Calculated properties

formula & space group & case & theory & remark & computed VBM–CBM gap [eV] & lab value \\
\hline
Pd3Li & Pm-3m & (111) facet, 4.5 Å thick film & LDA & - & 0.00 & - \\
BiSb3Te6 & Cm & sheet, 3 layers & PBE+D3 & - & 0.31 & bulk BiSb3Te6 (alloy, R-3m): band gap 0.17 eV (FTIR absorption edge) \\
4H-SnS2 & P63mc & sheet, 3 layers & HSE06@PBE & - & 2.12 & bulk SnS2 (4-layer polytype, P63mc): band gap 2.22 eV (optical absorption) \\
CoCu & P-6m2 & (11-20) facet, 6.1 Å thick film & PBE & - & 0.00 & - \\
HfZrO4 & Pmmn & (010) surface, 3.6 Å film & PBE & - & 3.65 & - \\
Cd2PCl & P3m1 & (11-20) facet, 6.5 Å thick film & HSE06 & - & 1.98 & - \\
KYF4 & R-3m & (11-20) surface, 4.0 Å film & PBE0 & - & 9.12 & - \\
Na4H3F & P4/mmm & (110) facet, 9.6 Å thick film & HSE06@PBE & - & 4.30 & - \\
Ti2TaW3 & P3m1 & (11-20) surface, 6.7 Å film & LDA & - & 0.00 & - \\
ordered Sn0.5Ge0.5Te0.75Se0.25 & Pm & - & LDA & - & 0.00 & - \\
ordered Ga0.75Al0.25N & Cm & - & LDA & - & 2.61 & Ga0.75Al0.25N (alloy, amorphous): optical gap 4.1 eV (film, from transmission cutoff near 300 nm, UV-visible transmission) \\
ordered Cd0.5Zn0.5Se0.5Te0.5 & P3m1 & (11-20) facet, 8.7 Å thick film & HSE06@PBE & - & 2.33 & - \\
La2Al2I & P63/mmc & (11-20) surface, 6.5 Å film & r²SCAN+SOC & - & 0.00 & - \\
HfW & Cmmm & (100) facet, 8.3 Å thick film & LDA & - & 0.00 & - \\
BaAu2O4 & I41/a & - & LDA & - & 1.38 & - \\
ordered LiTa0.5Nb0.5O3 & R-3 & (11-20) facet, 5.2 Å thick film & HSE06@PBE & doubtful: the cells may differ in a second way, such as a distortion that only some of them made, so their differences needn't come from the stated change & 5.56 & - \\
Li2Mg2AsP & P-4m2 & - & PBEsol+D3(BJ) & - & 1.18 & - \\
PAsO4 & Pnma & sheet, 1L & HSE06@PBE & - & 6.37 & - \\
magnesium metavanadate & C2/m & - & PBE0 & - & 4.81 & - \\
ordered ZnS0.6Se0.4 & C2 & - & r²SCAN+D3(BJ) & - & 2.40 & - \\
CsGaS2-mC16 & C2/c & (001) facet, 13.8 Å thick film & PBE & - & 2.65 & - \\
rock-salt CsCl & Fm-3m & (110) surface, 12.2 Å film & PBEsol & - & 4.27 & bulk CsCl (Pm-3m): band gap 8.3 eV \\
GeSb2Te4 & R3m & - & LDA & - & 0.16 & - \\
ordered Si0.5Ge0.5 & P-6m2 & (0001) facet, 12.9 Å slab, dangling bonds saturated with H & HSE06@PBE & - & 1.29 & Si0.5Ge0.5 (alloy, amorphous): optical gap 1.43 eV (film, hydrogenated a-Si,Ge:H, about 50 at.% Ge, magnetron sputtered, Tauc plot) \\